DFT-PBE predicts that rhombohedral V<sub>4</sub>Ru<sub>11</sub>Ge<sub>5</sub> [R-3m, No. 166] has a largest spin moment on one atom of 0.860 μB.
DFT-r2SCAN predicts that wurtzite cadmium selenide [P6<sub>3</sub>mc, No. 186] has a volume of 28.9 Å³/atom. As measured, it has a volume of 28.05 Å³/atom (diffraction).